1. pilsenite (Bi4Te3) in R-3m: optB86b-vdW volume 34 A^3/atom; vs experimental value: volume = 34.22 Å³/atom (diffraction)
2. rhombohedral cesium lithium gallium fluoride Cs2LiGaF6 in R3m: r²SCAN, of the electrons alone, at long wavelengths refractive index 1.513, Δn 0.000
3. MoMnRh2 in P4/mmm: DFT (r2SCAN) theoretical density 10.41 g/cm3, ΔE vs. competing phases 6 meV/atom, crystal binding energy relative to isolated atoms 5.24 eV per atom, density of states at the Fermi level 0.74 per eV per atom
4. dolomite-type SrSn(BO3)2 in R-3: DFT (r2SCAN) calculated electronic band gap 4.6 eV
5. HP3-SiS2: DFT (r2SCAN) r2SCAN electronic dielectric constant 4.85
6. SrGaAlO4 in P21, start: r²SCAN: G₀W₀@r²SCAN G0W0-corrected r2SCAN minimum direct band gap 6.70 eV, smallest vertical gap minus band gap by single-shot GW on r2SCAN orbitals 0.07 eV
7. orthorhombic holmium palladium germanide HoPd2Ge in Pnma: a learned potential, at 300 K with vibrations, on a structure that the potential relaxed and DFT didn't MLIP atomic volume at 300 K with phonon contributions 17.91 A^3/atom
8. Cs2AgAlI6 in Fm-3m: hybrid DFT (HSE06) calculated minimum direct energy gap 0.81 eV